How well do first-principles methods describe ScRuSi (Pnma)?

Debye temperature
- lab: 388 K (orthorhombic Co2P-type (TiNiSi-type), calorimetric, low-temperature specific heat)
- calculated, DFT (r2SCAN): 410 K

Band gap
- lab: 0 eV (a metal, no gap)
- calculated, DFT (r2SCAN): 0.00 eV
- calculated, hybrid DFT (HSE06): 0.00 eV
- calculated, DFT-PBEsol: 0.00 eV